Computed values

* K2Mn7S8 (C2): DFT (r2SCAN) atomic volume 25.7 Å³ per atom
* Lu(OH)2Br (P21/m): r2SCAN+D4 atomic volume 12.2 Å³ per atom
* MnCo2 (I4/mmm): DFT (r2SCAN) atomic volume 11.8 Å³ per atom
* Nb2PSe2 (R-3m): DFT-PBE atomic volume 22.5 Å³ per atom
* SiHCl3 (Pnma): r2SCAN+D4 atomic volume 25.4 Å³ per atom
* ReCoOsIr7 (P4/nmm): DFT (r2SCAN) atomic volume 14.0 Å³ per atom
* double perovskite K2LiScF6: DFT (r2SCAN) atomic volume 13.4 Å³ per atom
* CsTaSe3 (P63mc): DFT (r2SCAN) atomic volume 31.6 Å³ per atom
* EuZnBi2 (I4/mmm): r2SCAN+rVV10 atomic volume 27.4 Å³ per atom
* Sr5Ni2Sn (I4/mcm): DFT (r2SCAN) atomic volume 32.6 Å³ per atom
* Tm3O4Br (Cmcm): DFT-PBE atomic volume 16.7 Å³ per atom
* LiMnF4 (P21/c): DFT-PBE atomic volume 11.9 Å³ per atom
* PtTl2 (I4/mcm): DFT-PBE atomic volume 23.4 Å³ per atom [lab value: volume = 21.58 Å³/atom (diffraction)]
* HfMnNi2Be2 (Cmmm): DFT (r2SCAN) atomic volume 11.9 Å³ per atom
* LiRh2Ge2 (P4/mbm): DFT (r2SCAN) atomic volume 14.6 Å³ per atom
* Li5BiO5 (C2/m): r2SCANh atomic volume 10.4 Å³ per atom [lab value: Li5BiO5 (Cm): volume = 10.52 Å³/atom (diffraction)]
* K2Os2O3F9 (R3): r2SCAN+rVV10 atomic volume 14.0 Å³ per atom
* NaLaSi2O6 (C2/c): DFT (r2SCAN) atomic volume 12.8 Å³ per atom
* Na3NpF8 (I4/mmm): DFT (r2SCAN) atomic volume 13.0 Å³ per atom
* TlUO3 (Fd-3m): DFT (r2SCAN) atomic volume 18.4 Å³ per atom
* Be3Al2C3 (P63/mmc): DFT (r2SCAN) atomic volume 8.8 Å³ per atom
* RbBe2PS (P3m1): DFT (r2SCAN) atomic volume 18.6 Å³ per atom
* Rb2CuVS4 (Fddd): DFT (r2SCAN) atomic volume 36.8 Å³ per atom
* filled skutterudite LaFe4Sb12: DFT (r2SCAN) atomic volume 22.7 Å³ per atom